{"compound": "hexagonal WCrP2I2", "space_group": "P-6m2", "system": "on the lattice of WMoP2I2", "method": "r2SCAN+rVV10", "remark": "doubtful", "calculated band gap [eV]": 0.00}
{"compound": "cubic ordered Cd0.5Zn0.5Al2O4", "space_group": "F-43m", "system": "+4.5% uniaxial strain along [110], other dimensions held", "method": "DFT (PBE)", "remark": "doubtful", "hole mass (harmonic mean over directions) [m_e]": 0.824}
{"compound": "Mg5ZnO6", "space_group": "P2/m", "system": "-1.2% uniaxial strain along [001]", "method": "HSE06@PBE", "calculated smallest direct gap [eV]": 5.481}
{"compound": "monoclinic WGeSiO6", "space_group": "P2", "method": "DFT (PBEsol)", "remark": "doubtful: it includes the strain energy of another functional's geometry", "formation energy [eV/atom]": -2.02}
{"compound": "tetragonal LaCuTi2O6", "space_group": "P4/mmm", "method": "DFT (PBEsol)", "mean electron effective mass [m_e]": 0.57}
{"compound": "paraelectric lithium metaniobate", "space_group": "R-3c", "system": "at 6 GPa", "method": "HSE03", "calculated smallest direct gap [eV]": 3.668, "observed": "LiNbO3 (R3c) at ambient pressure: smallest direct gap = 4.3 eV (single crystal, 298 K, direct transition)"}
{"compound": "trigonal Sr3O2S", "space_group": "P-3m1", "method": "DFT (PBEsol)", "lowest optical phonon at the zone centre (negative if imaginary) [cm⁻¹]": 84.73, "mean electronic relative permittivity": 4.461, "long-wavelength refractive index (mean over directions)": 2.112, "birefringence (extraordinary less ordinary index)": -0.022}
{"compound": "orthorhombic ordered TiNCl0.5Br0.5", "space_group": "Pmm2", "system": "+1.5% biaxial strain in the (001) plane, other dimensions held", "method": "MACE-MPA-0+D3(BJ) (machine-learned potential)", "energy relative to the unstrained cell [meV/atom]": 5.287, "mean in-plane stress, positive in tension [GPa]": 3.182}
{"compound": "orthorhombic Co2PbBi3", "space_group": "Pnnm", "method": "DFT (PBE)", "net magnetic moment [μB/atom]": 0.00}
{"compound": "orthorhombic ordered Si0.125Ge0.875", "space_group": "Pmm2", "method": "HSEsol", "remark": "doubtful: the step to a band edge, which was taken from another method's bands, may not hold here", "calculated band gap [eV]": 0.59}
{"compound": "tetragonal Pb2ZrSnO6", "space_group": "P4/mmm", "method": "SevenNet-l3i5 (machine-learned potential)", "volume [Å³/atom]": 14.5}
{"compound": "ZrNb3", "space_group": "Cmmm", "system": "-2.4% biaxial strain in the (001) plane", "method": "DFT (PBEsol)", "longest distance from Zr to its first shell of neighbours [Å]": 3.464, "strain normal to the (001) plane [%]": 3.533}
{"compound": "TiTa2Nb2N5", "space_group": "R3m", "system": "at 12 GPa", "method": "PET-OMAD-S (machine-learned potential)", "volume [Å³/atom]": 9.9}
{"compound": "hexagonal ordered ScIn0.5Ga0.5O3", "space_group": "P-6m2", "method": "DFT (PBEsol)", "lattice constant a [Å]": 3.407, "lattice constant c [Å]": 11.86, "density [g/cm³]": 5.160, "mean distance to the nearest neighbour [Å]": 2.029}
{"compound": "anticotunnite dilithium sulfide", "method": "mBJ", "mean electron effective mass [m_e]": 0.90}
{"compound": "monoclinic Sr5Cr5Si6", "space_group": "Cm", "method": "DFT (PBEsol)", "formation energy [eV/atom]": 0.03}
{"compound": "SnOSe", "space_group": "Cm", "method": "DFT (PBEsol)", "volume [Å³/atom]": 20.3}
{"compound": "titanium(III) nitride", "system": "+2% uniaxial strain along [001]", "method": "DFT (PBE)", "calculated band gap [eV]": 0.00, "observed": "unstrained TiN (rock-salt (B1), Fm-3m): band gap = 0 eV (a metal, no gap)"}
{"compound": "SnSiO4", "space_group": "Cmmm", "system": "-3% biaxial strain in the (001) plane", "method": "DFT (PBEsol)", "remark": "without LO-TO splitting", "highest zone-center phonon frequency [cm-1]": 890}
{"compound": "chalcopyrite copper gallium ditelluride", "system": "on the lattice of CuAlTe2", "method": "PET-OMAD-S (machine-learned potential)", "elastic constant C44 [GPa]": 30.84, "Poisson's ratio (Hill average)": 0.313, "longitudinal speed of sound in a polycrystal [km/s]": 3.716, "transverse speed of sound in a polycrystal [km/s]": 1.938, "elastic Debye temperature [K]": 215.2, "observed": "unstrained CuGaTe2 (I-42d): longitudinal speed of sound = 3.98 km/s (roughly, by ultrasonic pulses), transverse speed of sound = 2.12 km/s (by ultrasonic pulses); unstrained CuGaTe2 (chalcopyrite, I-42d): Debye temperature = 226 K (calorimetric, 0 K value, low-temperature specific heat)"}
{"compound": "tetragonal Ba2CdSnH8", "space_group": "P4mm", "system": "-3% biaxial strain in the (001) plane", "method": "revPBE+D3", "remark": "doubtful", "density of states within about 0.4 eV of the Fermi level [states/eV per atom]": 0.071}
{"compound": "monoclinic ordered GeS0.375Se0.375Te0.25", "space_group": "Pm", "method": "rev-vdW-DF2", "hole mass (harmonic mean over directions) [m_e]": 0.308}
{"compound": "monoclinic zinc hexafluorostannate", "space_group": "Pm", "system": "-1% biaxial strain in the (100) plane", "method": "SevenNet-0+D3(BJ) (machine-learned potential)", "energy relative to the unstrained cell [meV/atom]": 0.804, "mean in-plane stress, positive in tension [GPa]": -1.012}
{"compound": "monoclinic Li4Nb3Mn3Te2O16", "space_group": "Cm", "system": "+2.4% uniaxial strain along [010], other dimensions held", "method": "r2SCAN meta-GGA", "remark": "not the ground state", "mean distance to the nearest neighbour [Å]": 1.941, "shortest distance from Mn to its first shell of neighbours [Å]": 2.079, "longest distance from Mn to its first shell of neighbours [Å]": 2.284}
{"compound": "Zn4SSe2Te", "space_group": "P3m1", "system": "+2.4% biaxial strain in the (0001) plane", "method": "GLLB-SC", "mean electron effective mass [m_e]": 0.14}
{"compound": "orthorhombic sodium iron trifluoride", "space_group": "Cmcm", "method": "DFT (PBE)", "longest distance from Na to its first shell of neighbours [Å]": 2.616}
{"compound": "cubic Sr2TaSnO6", "space_group": "Fm-3m", "method": "MACE-MPA-0 (machine-learned potential)", "remark": "without LO-TO splitting", "highest zone-center phonon frequency [cm-1]": 580}
{"compound": "cubic caesium lead bromide", "space_group": "Pm-3m", "system": "+1.5% biaxial strain in the (001) plane, other dimensions held", "method": "LAK", "remark": "doubtful", "energy relative to the unstrained cell [meV/atom]": 3.110}
{"compound": "rhombohedral ordered AlAs0.8Sb0.2", "space_group": "R3m", "system": "+1.6% uniaxial strain along [0001], other dimensions held", "method": "DFT (PBEsol)", "mean electron effective mass [m_e]": 0.32}
{"compound": "CoPt2NiSi4", "space_group": "Pm", "system": "-2% biaxial strain in the (010) plane", "method": "r2SCAN meta-GGA", "energy relative to the unstrained cell [meV/atom]": 7.966, "mean in-plane stress, positive in tension [GPa]": -5.045}
{"compound": "tetragonal PdHgPb4", "space_group": "I422", "system": "-1% uniaxial strain along [001]", "method": "WC", "density of states within about 0.2 eV of the Fermi level [states/eV per atom]": 0.407}
{"compound": "monoclinic CoNi4Al7", "space_group": "P2/m", "system": "at 4 GPa", "method": "DFT (PBE)", "lattice constant a [Å]": 4.800, "lattice constant b [Å]": 4.118, "lattice constant c [Å]": 8.973, "density [g/cm³]": 4.674, "mean distance to the nearest neighbour [Å]": 2.344, "mean distance from the Ni site to its 10 nearest neighbours [Å]": 2.495}